Computed values

Q: What does DFT (PBEsol) give for double perovskite Cs2NaLuBr6?
A: The mean electronic relative permittivity is 3.208, the long-wavelength refractive index (mean over directions) is 1.791 and the birefringence (extraordinary less ordinary index) is 0.000.

Task: estimate the PBEsol+DMFT result for MnIrTe [F-43m].
Answer: largest lasting moment of a d shell in the paramagnet 3.804 μB and largest instantaneous moment of a d shell 3.921 μB

Task: estimate the r2SCAN meta-GGA result for Ca3BN3 [P4/mmm].
Answer: lattice constant a 3.548 Å, lattice constant c 8.107 Å, density 2.817 g/cm³ and mean distance to the nearest neighbour 1.898 Å
In experiments on it, a = 3.549, c = 8.214 Å (diffraction).

Q: What does HSE06 hybrid DFT give for CuY3N [Pm-3m]?
A: The formation energy is -0.7 eV/atom.

Task: estimate the r2SCAN meta-GGA result for BaP2O6 [P-31m] (on the lattice of RaP2O6).
Answer: lowest optical phonon at the zone centre (negative if imaginary) 88.98 cm⁻¹, mean electronic relative permittivity 3.069, long-wavelength refractive index (mean over directions) 1.752 and birefringence (extraordinary less ordinary index) 0.015
Experimentally, unstrained BaP2O6 (amorphous) has a refractive index of 1.5899 (at 546.06 nm, melt-quenched glass).

Q: What does DFT-LDA give for Rb2Mg3GeP4 [C222]?
A: The calculated band gap is 0.7 eV.

Q: What does PET-OMat-S (machine-learned potential) give for CuPt-ordered GaSb0.5As0.5 [R3m] (1 + 1 superlattice)?
A: The volume is 27 Å³/atom.

Q: What does r2SCAN meta-GGA give for Pb5Au2O8 [I4/mmm]?
A: The lowest optical phonon at the zone centre (negative if imaginary) is -32.08 cm⁻¹.

Q: What does PET-OMat-S (machine-learned potential) give for KBaSb [P63/mmc]?
A: The bulk modulus is 20 GPa.

Task: estimate the DFT (PBEsol) result for In2SnBi2 [C2/m].
Answer: formation energy 0.0 eV/atom

Q: What does rVV10 give for Al4Se3SCl4 [P3m1]?
A: The bulk modulus is 27 GPa.

Q: What does r2SCAN meta-GGA give for Zr2Ti2GeSi [P4mm] (+2% biaxial strain in the (001) plane) (remark: without LO-TO splitting)?
A: The highest zone-center phonon frequency is 339 cm-1.